We ran r²SCAN on LaCuF6 (lanthanum copper fluoride) in R-3m, rhombohedral (remark: doubtful) and found that its directionally averaged hole effective mass (harmonic mean) is 1.526 mₑ.

We ran HSE06 on C3Si in Pmma, orthorhombic (under biaxial strain of +4.5% in the (001) plane) and found that its largest C–ligand distance in the first coordination shell is 1.846 Å and its out-of-plane strain ε⊥ for the (001) orientation is -1.928 %.

We ran PBEsol on CeRhIn intermetallic in P-62m, hexagonal and found that its theoretical VBM–CBM gap is 0.00 eV.

When AuAlS2 (gold aluminum sulfide) in R3m, rhombohedral is calculated with r²SCAN, the ΔEf is -0.67 eV per atom.

We ran r2SCAN+D3(BJ) on carbon diselenide in Pbcn, orthorhombic (2 GPa) and found that its atomic volume is 24.9 Å³ per atom.

We ran HSEsol on TiNbCo5Pt intermetallic in Pmm2, orthorhombic and found that its atomic volume is 11.6 Å³ per atom.

When titanium disulfide in Pa-3, cubic is calculated with rev-vdW-DF2, the density of electronic states g(E) within roughly 0.4 eV on either side of the Fermi level is 0.694 states/eV per atom, the shear modulus (VRH average) is 38.62 GPa, the VRH-averaged elastic modulus E is 103.5 GPa, the total energy relative to the octahedrally coordinated 1T polytype is 291.3 meV atom⁻¹, the Poisson's ratio (Voigt–Reuss–Hill average) is 0.340 and the longitudinal acoustic velocity (polycrystalline average) is 6.763 km/s.

When Xe in Fm-3m is calculated with vdW-DF3-opt2, the energy relative to bcc is -9.27 meV atom⁻¹.

When Ti3Te (titanium telluride) in Pm-3n, cubic is calculated with MS-PBEl, the density of electronic states g(E) within roughly 0.2 eV on either side of the Fermi level is 1.462 states/eV per atom.

We ran r²SCAN on O in C2/m (at 3 GPa) and found that its theoretical VBM–CBM gap is 0.99 eV.

When Bi2Si3O9 in P6_3/m, hexagonal is calculated with SevenNet-l3i5 (machine-learned potential), the atomic volume is 14.4 Å³ per atom.

When In2GaN3 (indium gallium nitride) in P-4m2, tetragonal is calculated with PET-OMAD-S+D3(BJ) (machine-learned potential), the atomic volume is 13.8 Å³ per atom.

When CdO (Fm-3m) is measured, the bulk modulus is 147 GPa (powder, high-pressure X-ray diffraction). We ran r²SCAN on wurtzite cadmium oxide (wurtzite-type initial configuration) and found that its incompressibility is 101 GPa.

When In2GeS in Fdd2, orthorhombic is calculated with r²SCAN, the lattice parameter a is 8.498 Å, the lattice parameter b is 8.498 Å, the unit-cell parameter c is 12.32 Å, the crystallographic density Dx is 4.993 g/cm3 and the ⟨dNN⟩ is 2.610 Å.

When Hg4ZnSeTe4 in R3m, rhombohedral (uniaxial [0001] strain of +0.5%) is calculated with r²SCAN, the mean ε_trans is -0.147 %.

In experiments on InN (F-43m), the highest zone-centre phonon is 457 cm⁻¹ (film, Raman scattering). We ran r²SCAN on wurtzite InN in P63mc (+2.25% biaxial strain in the (0001) plane, other dimensions held) (remark: without LO-TO splitting) and found that its highest optical phonon frequency at Γ is 541 cm⁻¹.